Within r²SCAN, Mg2Ga2O5 (space group P63/mmc) (on the lattice of Mg2In2O5) is found to have a median optical transition energy E_med of 7.628 eV.
In experiments on unstrained Pb3O4 (P42/mbc), the volume is 18.20 Å³/atom (293 K, diffraction). Within r²SCAN, minium (Pb3O4) ((100) biaxial strain, ε = -1%) is found to have a cell volume per atom of 19 Å³/atom.
LiFeHfSnO6 (space group R3, #146) was studied in PET-OMat-S (machine-learned potential) (remark: not the ground state), where its arithmetic mean of the Voigt and Reuss shear moduli equals 66.00 GPa, its VRH-averaged elastic modulus E equals 169.8 GPa, its C11 equals 240.9 GPa, its C12 equals 103.1 GPa, its C13 equals 73.64 GPa and its C33 equals 213.7 GPa.
Within PET-OMat-S (machine-learned potential), SmIr3B (space group Pm-3m, #221) is found to have a ΔH_f of -0.6 eV per atom.